Computed values

Formula; Symmetry; Case; Method; Remark; Result; expt.
ordered Cd₀.₇₅Hg₀.₂₅Se₀.₂₅S₀.₇₅; Ima2; -; HSE03; doubtful: it includes the strain energy of another functional's geometry; total energy with respect to the Amm2-ordered phase 3.317 meV per atom; -
BaGd₂Se₃; C2/m; (100) biaxial strain, ε = +1.6%; PBEsol; -; "density of states within about 0.4 eV of the Fermi energy 1.801 states/eV per atom; largest local magnetic moment (spin contribution) 6.886 μ_B; ΔE vs. the undeformed cell 4.494 meV per atom; mean in-plane stress σ∥ (positive = tensile) 1.610 GPa"; -
NiSn₄; P3₁21; -; PBEsol; -; mean atomic volume 22 A^3/atom; -
BaTeP₂O₈; C2/m; -; MACE-MPA-0 (machine-learned potential); -; lowest zone-centre optic mode frequency (negative when imaginary) -104.3 cm-1; -
pyrochlore indium pyrosilicate; -; at 5 gigapascals; PBEsol; -; mean atomic volume 9 A^3/atom; In2Si2O7 (C2/m) at ambient pressure: volume 11.89 Å³/atom (300 K, diffraction)
ordered In₀.₁₂₅Al₀.₈₇₅P₀.₂₅As₀.₇₅; Pm; -; HLE17; -; electron effective mass m* 0.16 m_0; -
ZrCo₅NiGe₆; Cmm2; (010) biaxial strain, ε = +1%; r2SCAN; -; magnetic moment 0.3 μ_B/atom; -
ordered Zn₀.₂₅Cd₀.₇₅Se₀.₂₅Te₀.₇₅; Amm2; -; PET-MAD-S 1.6 (machine-learned potential); -; lowest zone-centre optic mode frequency (negative when imaginary) 31.86 cm-1; -
TiPo; P63/mmc; -; LDA; without LO-TO splitting; ω_max(Γ) 225 cm-1; -
PbCd₃S₂Se₂; R3m; -; LAK; -; theoretical VBM–CBM gap 1.7 eV; -
HfNbSe₂Te₂; C2/m; (100) biaxial strain, ε = -1%; HSE06; -; theoretical VBM–CBM gap 0.0 eV; -
ordered In₀.₅Ga₀.₂₅Sc₀.₂₅N; Amm2; -; r2SCAN; -; "crystal density 5.830 g/cc; mean nearest-neighbour (NN) spacing 2.043 Å; length of lattice vector a 3.430 Å; unit-cell parameter b 6.907 Å; c-axis lattice parameter 9.627 Å; ⟨dNN⟩ (Sc site, 4-fold coordination) 2.085 Å"; -